First-principles data

We ran HSE06 on AgAlO2 (P63/mmc) and found that its theoretical largest Eg near the Fermi energy is 2.864 eV and its theoretical highest occupied to lowest unoccupied eigenvalue gap is 2.864 eV. Experimentally, AgAlO2 (Pna21) has an optical gap of 2.8 eV (give or take 0.1, at an unstated temperature, by diffuse reflectance, on a powder).
When LaYTiO5 (P1) is calculated with HSE06, the theoretical largest Eg near the Fermi energy is 4.726 eV and the theoretical highest occupied to lowest unoccupied eigenvalue gap is 4.726 eV.